First-principles data

Compound & Space group & System & experiment & Method & Result \\
\hline
CsRb2MgBr5 & Immm, orthorhombic & - & - & EV93 & electron effective mass 0.41 m_e \\
perovskite CaMoO3 & - & - & a = 5.582, b = 7.78, c = 5.451 Å (diffraction, on the paper's own axes) & r2SCAN meta-GGA & a 5.577 Å; b lattice parameter 7.762 Å; lattice parameter c 5.420 Å \\
Ti2Ta2Ru3Cu & R3m, rhombohedral & - & - & rev-vdW-DF2 & DOS within ~0.4 eV of E_F 0.774 states/eV per atom \\
Pt5Ni4 & I4/mmm, tetragonal & (1 1 0)-oriented surface, 11.3 Å film & - & DFT (PBEsol) & DOS within ~0.2 eV of E_F 1.597 states/eV per atom; spin polarization near E_F -45.83 %; highest spin moment of any atom 0.788 μ_B \\